At the r2SCAN level, C14 Be$_2$Fe [P6$_3$/mmc] shows a magnetic moment of 0.71 Bohr magnetons per atom. In experiments on it, the net moment is 0.647 μB/atom (at 5 K, by magnetisation measurements).
At the r2SCAN level, Pt3Zn2Ga [Cmmm] shows a real relative permittivity (n² − k²) at 633 nm of -4.6 and an Im(ε) at 633 nm of 11.
According to r²SCAN+U, triclinic MgMn$_2$P$_2$O$_8$F$_2$ [P1] has a magnetic moment of 0.53 Bohr magnetons per atom.
According to r2SCAN, monoclinic AlPd$_2$Ca$_8$ [C2/m] has a PDOS(E$_F$) of calcium 3d orbitals per eV per atom of Ca of 0.44, a PDOS(E$_F$) of palladium 4d orbitals per eV per atom of Pd of 0.055 and a PDOS(E$_F$) of aluminum 3p orbitals per eV per atom of Al of 0.98.
At the r2SCAN level, tetragonal Zn$_4$AuAg$_3$Sr$_2$ [P$\bar{4}$m2] shows a calculated SOC-corrected band gap of 0.00 eV.
At the r2SCAN level, tetragonal Pd$_3$YSi [P4mm] shows a spectral reflectance R(λ) at 450 nm of 50 %, a spectral reflectance R(λ) at 550 nm of 55 %, a spectral reflectance R(λ) at 633 nm of 59 % and a spectral reflectance R(λ) at 650 nm of 62 %.
According to r2SCAN, cubic Sn$_{13}$Ru$_4$La$_3$ [Pm$\bar{3}$n] has a PDOS(E$_F$) of lanthanum 5d orbitals per eV per atom of La of 0.36, a PDOS(E$_F$) of lanthanum 4f orbitals per eV per atom of La of 0.10, a PDOS(E$_F$) of ruthenium 4d orbitals per eV per atom of Ru of 0.45, a PDOS(E$_F$) of tin 5s orbitals per eV per atom of Sn of 0.057 and a PDOS(E$_F$) of tin 5p orbitals per eV per atom of Sn of 0.32.
At the HSE06 level, α-barium hexafluorozirconate shows a calculated smallest direct gap of 8.82 eV and a calculated SOC-corrected band gap of 8.79 eV.
At the r²SCAN+rVV10 level, hexagonal ScRbSe$_2$ [P6$_3$/mmc] shows a n(Rb 4p) per atom summed over filled states of 6.0, a rubidium 4p band centre (filled states only, valence band top at zero) of -10.96 eV, a n(Sc 3d) per atom summed over filled states of 1.6, a n(Se 4p) per atom summed over filled states of 5.0 and a selenium 4p band centre (filled states only, valence band top at zero) of -1.89 eV.
According to r2SCAN, tetragonal Al$_6$CoLa [P4/mmm] has a n(Al 3p) per atom summed over filled states of 2.1 and a DOS-weighted average of E − E$_F$ over occupied Al 3p states of -3.19 eV.
According to r²SCAN+rVV10, AgIn5Te8 [F-43m] has a density of states at the Fermi level of 0.043 per eV per atom.
At the r2SCAN level, tetragonal ZnAu$_2$Ta [P4/mmm] shows a mean Bader atomic volume of tantalum of 14.5 Å³, a mean Bader atomic volume of gold of 19.8 Å³ and a mean Bader atomic volume of zinc of 11.8 Å³.
According to r²SCAN+U, monoclinic ScCo$_3$K$_2$F$_{12}$ [C2/m] has a calculated smallest direct gap of 0.43 eV.
According to r²SCAN+rVV10 shifted to the HSE06 gap, tetragonal GaInHgSe$_4$ [I$\bar{4}$] has a n(E ⊥ c) at 589 nm of 3.12 and a c-axis refractive index at 589 nm of 3.05.
According to r2SCAN, orthorhombic Zn$_3$AgY$_2$ [Fmmm] has a main component V$_{zz}$ of the EFG tensor at Ag of 14.4 ×10²¹ V/m² and an EFG asymmetry parameter η at the Ag site of 0.08.
At the r2SCAN level, orthorhombic CoSc$_2$P [Amm2] shows a shear modulus G of 68.7 GPa, an E-modulus of 170 GPa, a Poisson's ratio ν of 0.23, a volumetric mass density of 4.46 g/cm3, a bulk modulus (K) of 106 GPa and a universal elastic anisotropy index of 0.39.